crystal	symmetry	case	experiment	theory	remark	result
Fe3Zn	Fm-3m	-	-	r²SCAN	-	volume 12.2 Å³/atom
CaZr5C3	P3m1	-	-	r²SCAN	the magnetic order is undecided	net moment 0.03 μB/atom
Sr2CuNiCoFeN4	P-1	-	-	r²SCAN	-	net moment 0.00 μB/atom
MgCO3·5H2O	P1	-	-	r2SCAN+rVV10	-	volume 8.2 Å³/atom
TiVN2	P6_3/mmc	-	-	r²SCAN	-	density 5.71 g/cm³; cohesive energy 6.33 eV/atom; states at Fermi level 0.394 per eV per atom
SrGaS3	Cmmm	-	-	r²SCAN	-	energy of formation -1.28 eV/atom
manganese arsenide	P4/nmm	-	-	r²SCAN	-	shear modulus 10 GPa; Young's modulus 25 GPa
Sb4Se5S	R-3m	-	-	r2SCAN+rVV10	-	net moment 0.00 μB/atom
Cs2TlGeTe4	C2	-	-	r²SCAN	-	bulk modulus 13 GPa
Cr2Nb8O7	I4/mmm	-	-	r²SCAN	-	bulk modulus 249 GPa
Zn2V2O7	P-1	-	Zn2V2O7 (C2/m): volume = 12.71 Å³/atom (diffraction)	r²SCAN	-	volume 12.0 Å³/atom
CuFeVO5	Pnnm	-	-	r²SCAN	-	energy of formation -1.82 eV/atom
Ti2VAl	P4/mmm	-	-	r²SCAN	-	largest atomic moment 1.97 μB; magnetisation 0.36 T; size of the spin polarisation at Fermi level 75 %; lead of parallel spins over the best other order 53.3 meV per magnetic atom
xenon dibromide	Pmc2_1	-	-	r2SCAN+rVV10	-	energy of formation -0.06 eV/atom
CoF3	C2/m	-	CoF3 (rhombohedral VF3 type, R-3c): ordered moment = 4.4 μB (for Co, neutron diffraction)	r2SCAN+U	-	largest atomic moment 3.10 μB; magnetisation 0.00 T; lead of parallel spins over the best other order -158 meV per magnetic atom
lanthana	I-43d	-	-	r²SCAN	-	net moment 0.00 μB/atom
LaBeSi2	P-3m1	-	-	r²SCAN	-	volume 19.6 Å³/atom
SrCuAsF7	Pc	-	-	r2SCAN+rVV10	-	volume 13.4 Å³/atom
SiTeO5	Pna2_1	-	-	r2SCAN+rVV10	-	energy of formation -1.81 eV/atom
InAl(BO3)2	C2	-	-	r²SCAN	-	bulk modulus 191 GPa
Li3Mo4O5N3	P6_3mc	-	-	r2SCANh	-	calculated least direct gap 1.81 eV; density 6.01 g/cm³; energy above competing phases 27 meV/atom
Zr3Cu5	I4/mmm	-	-	r²SCAN	-	net moment 0.15 μB/atom
AgGa2ZrO6	P2_1/c	-	-	r²SCAN	-	net moment 0.00 μB/atom
Sc2Mo3Mn4Ga3C6	P-62m	-	-	r²SCAN	-	bulk modulus 159 GPa
Cs4Mg3F10	Cmce	-	-	r²SCAN	-	net moment 0.00 μB/atom
Sc2SnSe5	P-1	-	-	r2SCAN+rVV10	-	energy of formation -1.32 eV/atom
NbSn2Bi	P-1	-	-	r2SCAN+rVV10	-	volume 24.9 Å³/atom
CaAu5	F-43m	-	-	r²SCAN	-	energy of formation -0.44 eV/atom
ThFe2As2	I4/mmm	-	-	r²SCAN	-	density 8.98 g/cm³; energy above competing phases 104 meV/atom; cohesive energy 4.86 eV/atom; states at Fermi level 0.33 per eV per atom
Hf2MnIn	P4/mmm	compare: mixture	-	RPBE	-	volume in RPBE 19.50 Å³ per atom; formation energy in RPBE -0.147 eV per atom; largest moment on an atom in RPBE 0.00 μB
AgInZrTe4	Pm	no spin	-	r2SCAN+rVV10	-	volume 32.4 Å³/atom
Cu3MnRh4O9	P-6m2	-	-	r2SCAN+U	-	density 6.80 g/cm³; energy above competing phases 27 meV/atom